Computed values

compound  symmetry  system  method  net magnetic moment [μB per atom]  experimental value
Fe2O5  C2/m  on the lattice of Ru2O5  HSE06  1.1  -
FeIrRhW  I-4m2, #119  -  LDA  0.6  -
CaMo$_{2}$O$_{4}$  I4$_{1}$/amd, #141  +2.4% strain applied along the [100] axis  r2SCANh  0.0  -
Mg$_{2}$NiO$_{3}$  Immm, #71  -0.5% strain applied along the [100] axis  PBE0-1/3  0.0  -
CrHf$_{2}$N$_{3}$  Immm, #71  under biaxial strain of +1.5% in the (001) plane, other dimensions fixed  r²SCAN  0.4  -
Fe$_{5}$Sn  P-3m1, #164  -  MS2  2.1  -
fct iron platinum  -  pressure: 12 GPa  PBEsol  1.6  FePt (P4/mmm) at ambient pressure: net moment = 1.7 μB/atom
L12 CrPt$_{3}$  -  (110)-plane biaxial strain: +2.25%  r2SCAN+SOC  0.8  unstrained CrPt3 (Cu3Au type, Pm-3m): saturation moment per atom = 0.545 μB (0 K, ordered state)